Calculated properties

- La2Pt4ZnSi3 (112) surface (P-4m2): DFT (r2SCAN) surface energy γ 1.2 J m⁻²
- zircon (ZrSiO4), temperature: 300: Boltzmann equation in the hybrid HSE06 direction-averaged lattice thermal conductivity κ_lat at 300 K from the HSE06 phonon BTE 20.84 W m⁻¹ K⁻¹, smallest eigenvalue of κ_lat (HSE06, phonon BTE, T = 300 K) 19.43 W m⁻¹ K⁻¹, ratio of κ_L along the most conductive direction to that along the least conductive at 300 K (Boltzmann transport, HSE06) 1.22, average phonon linewidth-to-frequency ratio at 300 K from the Boltzmann transport equation with HSE06 0.90 %, fractional contribution of the wave-like channel to κ_ph at T = 300 K (BTE, HSE06 force constants) 2.00 % [experiment: thermal conductivity 5.1 W/(m K) (zircon, 298 K)]
- Cd3Se2S (Cc): DFT (r2SCAN) r2SCAN-BTE phonon thermal conductivity at 300 K, maximised over all directions 7.15 W m⁻¹ K⁻¹, r2SCAN isotope effect P = (κ_pure − κ_nat)/κ_nat on the lattice thermal conductivity at 300 K 1.6 %
- monazite-type CaSeO4 (P21/c): hybrid DFT (HSE06) theoretical lowest direct bandgap 5.85 eV
- ScInO3 (P63cm): DFT (r2SCAN) lattice thermal conductivity κ_a at 300 K from r2SCAN BTE calculations 2.27 W m⁻¹ K⁻¹, b-axis κ_l at T = 300 K obtained by solving the BTE with the r²SCAN functional 2.27 W m⁻¹ K⁻¹, lattice thermal conductivity along the c axis at 300 K (BTE, r2SCAN) 3.53 W m⁻¹ K⁻¹, phonon mean-free-path at a normalised accumulated thermal conductivity of 0.5 at 300 K (Peierls–Boltzmann equation, r²SCAN) 20.3 nm, Tr(κ_L)/3 of the isotopically pure material at 300 K (BTE, r2SCAN functional) 2.70 W m⁻¹ K⁻¹, four-phonon contribution to the total scattering rate of heat-carrying phonons at 300 K (BTE, r2SCAN) 11.4 %
- NaIn (Fd-3m): DFT (r2SCAN) atomic volume 24 Å3/atom [experiment: volume 24.63 Å³/atom (diffraction)]
- L12 TiZn3 (Pm-3m), (110) surface: DFT (r2SCAN) surface energy γ 1.6 J m⁻²
- tribromofluoromethane (201) surface (Pnma): r2SCAN+rVV10 surface energy γ 0.1 J m⁻²